Simulation summary

When the mercury silver iodide HgAg2I4 (I-42m) is calculated with hybrid DFT (HSE06), the calculated Eg^dir is 2.341 eV. As measured, HgAg2I4 (I-4) has a band gap of 2.45 eV (nanostructure, diffuse reflectance).
When C2I4S2 (P21/c) is calculated with HSE06+D3(BJ), the calculated Eg^dir is 2.558 eV and the direction-averaged hole mass mh (harmonic mean) is 0.754 m_e.
When Ga2SSe2 (Cm) is calculated with hybrid DFT (HSE06), the calculated Eg^dir is 1.738 eV.
We ran hybrid DFT (HSE06) on the tin mercury magnesium telluride SnHg2MgTe4 (I-4) and found that its calculated Eg^dir is 1.569 eV.
We ran RS-DDH on tetragonal Cu2HgI4 and found that its calculated Eg^dir is 2.091 eV. When Cu2HgI4 (I-42m) is measured, the band gap is 1.96 eV (film, optical measurement).
We ran r2SCANh on CsGaGeSeS3 (P1) and found that its calculated Eg^dir is 2.606 eV.
When the hafnium zirconium sulfide Hf3ZrS8 (C2/m) is calculated with hybrid DFT (HSE06), the calculated Eg^dir is 1.305 eV.
When the magnesium hafnium oxide Mg2HfO4 (Pbam) is calculated with SCAN0, the calculated Eg^dir is 7.050 eV.
When α-Si3N4 ((11-20) in-plane biaxial strain of +1.5%) is calculated with hybrid DFT (HSE06), the calculated Eg^dir is 6.234 eV. In the lab, unstrained Si3N4 (P31c) shows an optical gap of 5.6 eV (powder, diffuse reflectance edge).
We ran hybrid DFT (HSE06) on B3As2Sb (I-4m2) ((001) in-plane biaxial strain of +2%) and found that its calculated Eg^dir is 1.294 eV.
We ran DFT (PBEsol) on the strontium bismuth oxide SrBi2O4 (C2/m) and found that its calculated Eg^dir is 1.846 eV.
We ran TM on chalcopyrite CuGaSe2 (ε_biax = +2.25% in the (110) plane, all other strains zero) and found that its calculated Eg^dir is 0.239 eV. In the lab, unstrained CuGaSe2 (chalcopyrite, I-42d) shows a band gap of 1.68 eV (300 K).